Computed values

| Formula | Symmetry | Functional | Result | measured |
|---|---|---|---|---|
| AlB2-type yttrium diboride | - | phonons alone in r2SCAN, at 300 K | r2SCAN electron mean free path at 300 K, including any spin-orbit correction 9.7 nm; resistivity due to phonon scattering at 300 K, calculated with the r2SCAN functional and any correction for spin-orbit interaction 14.57 micro-ohm cm | - |
| ScZrNi2Sn2 | R3m | DFT-r2SCAN | spectral width of the hyperbolic region 0.00 eV; C* value in CIELAB colour space 7; L* 71; a* (redness/greenness) 4; CIE 1976 colour parameter b* -5; minimum plasma energy over polarizations 2.19 eV | - |
| L12 YPd3 | - | DFT-r2SCAN | enthalpy of formation -0.88 eV/atom | formation enthalpy = -0.8188 eV/atom (direct synthesis calorimetry) |
| Cu2ZnIn2S5 | Cm | r2SCAN+rVV10 | bulk modulus 77 GPa | - |
| MgZn4S5 | P3m1 | DFT-r2SCAN | maximum directional lattice thermal conductivity at 300 K from the Boltzmann transport equation with r2SCAN 22.89 W/m·K | - |
| NaBaNb2O6 | P4/mmm | DFT-r2SCAN | transparency bandwidth above the lowest plasmon energy 2.30 eV; spectral width of the hyperbolic region 0.00 eV; C* value in CIELAB colour space 25; L* 20; a* (redness/greenness) -1; CIE 1976 colour parameter b* -25 | - |
| Hf2ZrPb(130) surface | Cmcm | DFT-r2SCAN | γ_surf 1.55 J/m^2 | - |
| TeSeCl | C2/m | r2SCAN+rVV10 | calculated density 4.67 g/cm3; formation energy with respect to competing phases 33 meV per atom; cohesive energy (E_coh) 2.48 eV/atom; density of states at the Fermi level 0.03 per eV per atom | - |